Simulation summary

Q: What does PBE+D3(BJ) give for an atomically thin sheet of tin disulfide (SnS₂) (bilayer, parallel stacking, S over S)?
A: The electron affinity (EA) is 5.24 eV.

Q: What does PET-OMat-S (machine-learned potential) give for PbSnCs₂Cl₆ (space group P4/mmm) (2/2 SL)?
A: The volume is 36.8 A^3/atom.

Task: estimate the PW91 result for TiTaB₄ (space group P6/mmm) (2/2 SL).
Answer: calculated Eg 0.00 eV

Q: What does PBEsol give for Mn2RhCo (space group Fm-3m)?
A: The formation enthalpy is 0.00 eV/atom.

Q: What does LDA give for Al₂GaInN₄ (space group P3m1) (1/1 SL)?
A: The density is 5.255 g/cm³, the avg. NN distance rNN is 1.916 Å, the cell length a is 3.200 Å, the c lattice constant is 10.50 Å, the average nearest-neighbor distance around Ga (CN = 4) is 1.949 Å and the average nearest-neighbor distance around In (CN = 4) is 2.084 Å.

Q: What does SevenNet-l3i5 (machine-learned potential) give for Mg₃O₂Se (space group P3̄m1)?
A: The formation enthalpy is -1.88 eV/atom.

Task: estimate the HSE03 result for an atomically thin sheet of BiSbSeTe₂ (remark: doubtful).
Answer: E_vac − E_VBM 5.41 eV

Task: estimate the PBE result for Hg₂ZnSTe₂ (space group P3m1).
Answer: formation enthalpy -0.24 eV/atom

Q: What does SevenNet-l3i5 (machine-learned potential) give for Ni₂CuGe₂ (space group Pmma)?
A: The Hill shear modulus is 44.07 GPa, the isotropic Young's modulus in the Voigt–Reuss–Hill (VRH) scheme is 119.8 GPa, the Γ-point frequency of the computational cell's topmost phonon branch is 308.5 cm^-1, the ν_VRH is 0.360, the longitudinal wave speed cL in a polycrystal is 4.954 km/s and the isotropic aggregate VS is 2.319 km/s.

Task: estimate the LDA result for ZrHfCN (space group P3m1).
Answer: calculated Eg 0.00 eV

Q: What does RPBE give for Bi₂Pt₂GdLa (space group P4̄m2) (1/1 SL)?
A: The largest atomic spin magnetic moment is 7.084 μB.

Task: estimate the rev-vdW-DF2 result for MoTaS₄ (space group P6̄m2).
Answer: volume 18.7 A^3/atom

Q: What does PBEsol give for Cd₃STeSe (space group Pmm2) (1/1 SL)?
A: The density is 5.522 g/cm³, the avg. NN distance rNN is 2.597 Å, the cell length a is 4.344 Å, the unit cell dimension b is 13.05 Å, the c lattice constant is 6.109 Å and the average nearest-neighbor distance around Se (CN = 4) is 2.654 Å.

Task: estimate the PBE+D3(BJ) result for MoWSe₄ (space group P6̄m2).
Answer: calculated Eg 0.77 eV
In the lab, Mo0.5W0.5Se2 (monolayer, P63/mmc) shows an optical gap of 1.57 eV (monolayer, 300 K, photoluminescence).

Q: What does LDA (VWN) give for an atomically thin sheet of Ce₂TeI₂ (parallel-stacked bilayer, I on top of Te)?
A: The net magnetization is 0.45 μ_B/atom.

Task: estimate the PBE result for HfTiPd2Cd2Zn2 (space group Pmm2) (1 + 1 superlattice) (remark: doubtful: it includes the strain energy of another functional's geometry).
Answer: formation enthalpy -0.21 eV/atom

Task: estimate the LDA result for CuLiClBr (space group Pm) (1/1 SL).
Answer: compression modulus 40 GPa

Task: estimate the EAM (force field) result for AlW2 (space group Fmmm) (remark: doubtful: it relaxed to a cell whose proportions differ from the given one's by over 8%).
Answer: volume 16.7 A^3/atom

Q: What does BLYP give for SrCaCo2O4 (space group P4/mmm) (2 + 2 superlattice)?
A: The density of electronic states g(E) within roughly 0.4 eV on either side of the Fermi level is 0.707 states/eV per atom, the spin polarization ratio near the Fermi energy is -76.73 % and the largest atomic spin magnetic moment is 1.908 μB.

Q: What does PET-MAD-S 1.6 (machine-learned potential) give for lanthanum yttrium oxide (LaYO₃) (space group P3̄m1) (2/2 SL)?
A: The volume is 14.9 A^3/atom.

Task: estimate the PET-OMAD-S (machine-learned potential) result for ZnHgSiS₄ (space group I4̄).
Answer: compression modulus 41 GPa

Q: What does LDA give for a sheet of GeSb2STe3?
A: The calculated Eg is 0.16 eV.

Task: estimate the MACE-MPA-0 (machine-learned potential) result for 1T-cobalt ditelluride.
Answer: volume 23.4 A^3/atom
When CoTe2 (Pnnm) is measured, the volume is 21.60 Å³/atom (diffraction).

Task: estimate the SevenNet-0 (machine-learned potential) result for SbNbCS (space group Imm2) (remark: doubtful: it relaxed to a cell whose proportions differ from the given one's by over 8%).
Answer: formation enthalpy -0.06 eV/atom